Simulation summary

crystal & symmetry & case & expt. & functional & remark & result \\
\hline
AlCu3 & Pmmm, #47 & - & AlCu3 (bcc, Im-3m): Young's modulus 81.4 GPa (polycrystal, 873 K) & GGA-PBEsol & - & density of states within about 0.2 eV of the Fermi level 0.283 states/eV per atom; mean Fermi velocity 10.45 10⁵ m/s; shear modulus (Hill average) 45.23 GPa; Young's modulus (Hill average) 123.1 GPa; Poisson's ratio (Hill average) 0.361; longitudinal speed of sound in a polycrystal 5.274 km/s \\
CrMo4N4Ta2W & I4mm, #107 & - & - & GGA-PBEsol & - & net magnetic moment 0.18 μB/atom \\
BeSiAs2 & Pna21 & - & - & r²SCAN & - & formation energy -0.29 eV/atom \\
WC-type molybdenum phosphide & - & (11-20) biaxial strain, ε = -3% & unstrained MoP (P-6m2): volume 14.35 Å³/atom (diffraction) & LDA & - & volume 13.5 Å³/atom \\
AlCaS4Tl & Cmcm, #63 & - & - & LDA & - & calculated band gap 0.53 eV \\
AgS4Sn2Y & P2/m, #10 & +2% strain along the [001] axis, no transverse cell relaxation & - & r²SCAN & - & mean distance to the nearest neighbour 2.822 Å; shortest distance from Y to its first shell of neighbours 2.782 Å; longest distance from Y to its first shell of neighbours 2.784 Å \\
Au2BaGa2Mg & P-3m1, #164 & - & - & MACE-MPA-0 (machine-learned potential) & - & formation energy -0.59 eV/atom \\
Rb2PdF3I & Amm2 & - & - & PBEsol+DMFT & - & largest lasting moment of a d shell in the paramagnet 0.004 μB; largest instantaneous moment of a d shell 0.809 μB \\
zinc tin phosphide (ZnSnP2) & P-4m2, #115 & (001) biaxial strain, ε = +1% & - & GGA-PBEsol & - & energy relative to the unstrained cell 1.408 meV/atom; mean in-plane stress, positive in tension 1.065 GPa \\
Hf3N6Nb2Zr & P-6m2, #187 & - & - & GGA-PBEsol & - & elastic constant C33 572.7 GPa; elastic constant C44 143.4 GPa; Poisson's ratio (Hill average) 0.257; longitudinal speed of sound in a polycrystal 6.837 km/s; transverse speed of sound in a polycrystal 3.909 km/s; elastic Debye temperature 579.3 K \\
AsClTe & C2/m, #12 & - & - & rVV10 & - & calculated band gap 0.73 eV \\
Al7As5Sb2 & I-4m2, #119 & - & - & GGA-PBEsol & doubtful & mean electronic relative permittivity 10.40; mean lattice thermal conductivity at 300 K 27.57 W/(m K); lattice thermal conductivity across the c axis at 300 K 33.13 W/(m K); mean lattice thermal conductivity at 300 K with a single isotope of each element 27.81 W/(m K); long-wavelength refractive index (mean over directions) 3.224 \\
alpha-tantalum & - & (111) biaxial strain, ε = -1.5% & unstrained Ta (Im-3m): volume 18.06 Å³/atom (diffraction) & EAM (force field) & - & volume 17.8 Å³/atom \\
Ta6TiV & P4/mmm, #123 & - & - & PET-MAD-S 1.6 (machine-learned potential) & without LO-TO splitting & highest zone-center phonon frequency 234 cm-1 \\
WF5 & C2/c & +2.4% biaxial strain in the (001) plane, other dimensions held & unstrained WF5 (C2/m): highest zone-centre phonon 751 cm⁻¹ (powder, 295 K, ATR infrared spectroscopy) & rVV10 & without LO-TO splitting & highest zone-center phonon frequency 684 cm-1 \\
B5N4P & Imm2, #44 & - & - & r²SCAN & - & volume 7.0 Å³/atom \\
NbCo & P2/m & - & - & HSE & without LO-TO splitting & highest zone-center phonon frequency 243 cm-1 \\
tetragonal SiS2 & I-42d & -3% uniaxial strain along [001] & - & EV93 & - & calculated band gap 3.67 eV \\
CaGa2Ni2Sc & P-3m1, #164 & - & - & GGA-PBEsol & - & lowest optical phonon at the zone centre (negative if imaginary) 95.45 cm⁻¹ \\
GeHf2Sb3 & P-4m2, #115 & - & - & mBEEF & - & calculated band gap 0.00 eV \\
NbPt3Ru6Ta2 & C2/m, #12 & - & - & SevenNet-0 (machine-learned potential) & - & lowest optical phonon at the zone centre (negative if imaginary) 53.24 cm⁻¹ \\
O4Ra3S2Sr3 & P-1, #2 & - & - & SCAN+rVV10 & - & volume 23.9 Å³/atom \\
AsHgSb & P3m1, #156 & - & - & rev-vdW-DF2 & - & elastic constant C13 17.24 GPa; elastic constant C33 22.61 GPa; elastic constant C44 14.39 GPa; Poisson's ratio (Hill average) 0.264; longitudinal speed of sound in a polycrystal 2.304 km/s; transverse speed of sound in a polycrystal 1.305 km/s \\
gadolinium aluminate (GdAlO3) & R-3c, #167 & - & GdAlO3 (perovskite, Pnma): formation enthalpy -1785 kJ/mol, or -3.7001 eV/atom (298 K) & HSE & - & formation energy -3.39 eV/atom \\